Computed values

Compound	Symmetry	Case	experiment	Functional	Remark	Result
MnCsBr3	#194	-	-	B3LYP	-	theoretical band gap 4.93 eV
eulytine-type Bi4Ge3O12	-	-	C11 115.8 GPa (single crystal, 298 K), C12 27 GPa (single crystal, 298 K)	vdW-DF2	-	isotropic shear modulus 37.9 GPa; isotropic Young's modulus 90.9 GPa; isotropic Poisson's ratio 0.198; elastic constant C11 104 GPa; elastic constant C12 23.2 GPa; elastic constant C13 23.2 GPa
pyrochlore Ti2Y2O7	#227	-	-	r2SCANh	the highest of several	LO phonon at Γ 749 cm⁻¹
SnF4	I4/mmm	-	a = 4.048, c = 7.93 Å (SnF4 type)	hybrid DFT (HSE06)	-	lattice constant a 4.093 Å; lattice constant c 8.372 Å
rock-salt KBr	Fm-3m	on the r2SCAN+rVV10 structure	refractive index 1.52 (infrared window material)	r2SCAN+rVV10 with independent particles and r2SCAN+rVV10's gap, at long wavelengths	-	refractive index 1.64; birefringence 0.000
hexagonal TaB2	-	-	shear modulus 228 GPa (powder), Young's modulus 550 GPa	optB86b-vdW	-	isotropic shear modulus 196 GPa; isotropic Young's modulus 485 GPa; isotropic Poisson's ratio 0.238; elastic constant C11 599 GPa; elastic constant C12 142 GPa; elastic constant C13 216 GPa
Pd3P2S8	#164	-	a = 6.836, c = 7.239 Å (trigonal, single crystal)	DFT-PBEsol	-	lattice constant a 6.940 Å; lattice constant c 7.264 Å
VAgRb2S4	#70	r2SCAN+rVV10 optimized structure	-	CAM-B3LYP	-	theoretical band gap 5.11 eV
scheelite WCaO4	-	-	volume 13.03 Å³/atom (diffraction)	r2SCANh	-	volume 12.9 Å³ per atom
full-Heusler VRu2Ge	-	-	-	optB86b-vdW	-	lattice constant a 5.989 Å
L12 Rh3Zr	#221	-	-	HSE06+D3	-	formation energy -0.93 eV per atom
PdGa	P213	-	-	rev-vdW-DF2	-	longitudinal speed of sound 4.59 km/s; transverse speed of sound 2.32 km/s; Debye temperature 313 K
tetragonal InAgSe2	-	-	band gap 1.24 eV (chalcopyrite, 300 K)	r2SCAN0	-	theoretical band gap 1.88 eV
rocksalt MnO	-	-	-	MS2	in its own antiferromagnetic order	magnetic moment 0.00 μB per atom
C40 VSi2	#181	-	-	DFT (LDA)	-	magnetic moment 0.00 μB per atom
Y5Sn3	P63/mcm	-	a = 8.902, c = 6.536 Å (hexagonal, hP16)	BLYP	-	lattice constant a 9.060 Å; lattice constant c 6.712 Å